DFT results

When HfTiO4 (columbite-type (alpha-PbO2), disordered cations, Pbcn) is measured, the bulk modulus is 147 GPa (ceramic, 300 K, high-pressure x-ray diffraction). According to PBEsol, HfTiO<sub>4</sub> [P2/c] has a bulk modulus of 195 GPa.
At the PBEsol level, BaSrRhGe [R3m] shows a bulk modulus of 23 GPa.
According to LDA, AlInAsBi [Pmm2] has a bulk modulus of 52 GPa.
At the PET-OMat-S (machine-learned potential) level, MoTa2V3C3 [P3m1] shows a bulk modulus of 228 GPa.
At the PET-OMat-S (machine-learned potential) level, In<sub>2</sub>AlGaAs<sub>2</sub>Sb<sub>2</sub> [Pm] shows a bulk modulus of 47 GPa.
At the PET-OMat-S (machine-learned potential) level, MnFe<sub>2</sub>Al<sub>3</sub> [P4/mmm] shows a bulk modulus of 155 GPa.
At the PET-OMAD-S (machine-learned potential) level, Ta<sub>2</sub>WMoC<sub>4</sub> [P3m1] shows a bulk modulus of 315 GPa.
According to PET-OMAD-S (machine-learned potential), Ga2Al2BN5 [R3m] has a bulk modulus of 207 GPa.
At the Stillinger-Weber (force field) level, Hg4SSeTe2 [#156] shows a bulk modulus of 49 GPa.
At the LDA level, Mg<sub>2</sub>HgGe [Fm-3m] shows a bulk modulus of 65 GPa.
At the PBEsol level, CoRuPd<sub>4</sub>Al<sub>6</sub> [I4/mmm] shows a bulk modulus of 181 GPa.
At the PET-OMat-S (machine-learned potential) level, SrIrZn [Imma] shows a bulk modulus of 85 GPa.